Simulation summary

With r2SCAN+rVV10, from the Fermi surface, we obtain for Er11Ga2Si10 in Immm a mean free-carrier plasma frequency ω_pl of 3.31 eV. With r2SCAN+rVV10, from the Fermi surface, we obtain for B2 CuBe a mean free-carrier plasma frequency ω_pl of 9.75 eV. Calculations on GeBrCl2 in C2/c with r2SCAN+rVV10, from the Fermi surface yield a mean free-carrier plasma frequency ω_pl of 2.13 eV. With r2SCAN, from the Fermi surface, we obtain for InNb₂O₄F₂ in No. 141 a mean free-carrier plasma frequency ω_pl of 1.64 eV. Calculations on Hf₄CN₃ in No. 123 with r2SCAN, from the Fermi surface yield a mean free-carrier plasma frequency ω_pl of 7.26 eV. Calculations on hexagonal TaSi₂ with r2SCAN, from the Fermi surface yield a mean free-carrier plasma frequency ω_pl of 3.65 eV. Measurements on it find a plasma energy of 2.6 eV (optical). Calculations on Sr₇Zr₄Nb₄O₂₄ in No. 146 with PBEsol, from the Fermi surface yield a mean free-carrier plasma frequency ω_pl of 2.40 eV. With r2SCAN, from the Fermi surface, we obtain for AuGe₅Te₄ in No. 166 a mean free-carrier plasma frequency ω_pl of 4.88 eV. Calculations on HgCdZn in No. 40 with r2SCAN+rVV10, from the Fermi surface yield a mean free-carrier plasma frequency ω_pl of 7.22 eV. Calculations on Mo₂P in No. 11 with r2SCAN, from the Fermi surface yield a mean free-carrier plasma frequency ω_pl of 3.79 eV. Calculations on NbNiH₃ in No. 63 with r2SCAN, from the Fermi surface yield a mean free-carrier plasma frequency ω_pl of 3.20 eV. With r2SCAN, from the Fermi surface, we obtain for TaS2 in P21/m a mean free-carrier plasma frequency ω_pl of 2.23 eV. Experimentally, TaS2 (P63/mmc) has a plasma energy of 2.98 eV (roughly, in the basal plane, from the integrated optical conductivity, on a single crystal). Calculations on theta-Ni2Si in P63/mmc with r2SCAN, from the Fermi surface yield a mean free-carrier plasma frequency ω_pl of 5.48 eV. As measured, Ni2Si (Pnma) has a plasma energy of 2.4 eV (optical). Calculations on AuVO3 in Pm-3m with r2SCAN, from the Fermi surface yield a mean free-carrier plasma frequency ω_pl of 1.43 eV. Calculations on MoON in Pmmn with r2SCAN, from the Fermi surface yield a mean free-carrier plasma frequency ω_pl of 4.24 eV. Calculations on AuBe₂ in No. 194 with r2SCAN, from the Fermi surface yield a mean free-carrier plasma frequency ω_pl of 3.52 eV. Calculations on BaNb₃S₆ in No. 189 with r2SCAN, from the Fermi surface yield a mean free-carrier plasma frequency ω_pl of 1.95 eV. Calculations on Ag₃Cd₂In in No. 164 with r2SCAN, from the Fermi surface yield a mean free-carrier plasma frequency ω_pl of 7.95 eV. With r2SCAN+D4, from the Fermi surface, we obtain for Th2CH2 in P-3m1 a mean free-carrier plasma frequency ω_pl of 3.57 eV. With r2SCAN, from the Fermi surface, we obtain for In₂MoS₂ in No. 194 a mean free-carrier plasma frequency ω_pl of 6.37 eV. Calculations on MgCu₄P₂ in No. 136 with r2SCAN, from the Fermi surface yield a mean free-carrier plasma frequency ω_pl of 3.12 eV. With r2SCAN+rVV10, from the Fermi surface, we obtain for Nb2O3F3 in C2/c a mean free-carrier plasma frequency ω_pl of 3.19 eV. Calculations on Ta2NbB2 in Cmmm with r2SCAN, from the Fermi surface yield a mean free-carrier plasma frequency ω_pl of 4.61 eV. With r2SCAN, from the Fermi surface, we obtain for Ba₂YGa in No. 63 a mean free-carrier plasma frequency ω_pl of 1.48 eV. With r2SCAN, from the Fermi surface, we obtain for Ca₂Y in No. 164 a mean free-carrier plasma frequency ω_pl of 2.25 eV. Calculations on BaLaScTaO6 in F-43m with r2SCAN, from the Fermi surface yield a mean free-carrier plasma frequency ω_pl of 2.88 eV. Calculations on C15 ZrMo₂ with r2SCAN, from the Fermi surface yield a mean free-carrier plasma frequency ω_pl of 5.09 eV. Calculations on GeF₃ in No. 221 with r2SCAN, from the Fermi surface yield a mean free-carrier plasma frequency ω_pl of 4.11 eV. With r2SCAN, from the Fermi surface, we obtain for Sn₅Bi₆ in No. 166 a mean free-carrier plasma frequency ω_pl of 7.01 eV. Calculations on HfBeGe in No. 194 with r2SCAN+rVV10, from the Fermi surface yield a mean free-carrier plasma frequency ω_pl of 2.69 eV. Calculations on Au₄Be₂Bi in No. 63 with r2SCAN, from the Fermi surface yield a mean free-carrier plasma frequency ω_pl of 5.95 eV. Calculations on Ti₅Pt₃ in No. 193 with PBEsol, from the Fermi surface yield a mean free-carrier plasma frequency ω_pl of 2.53 eV.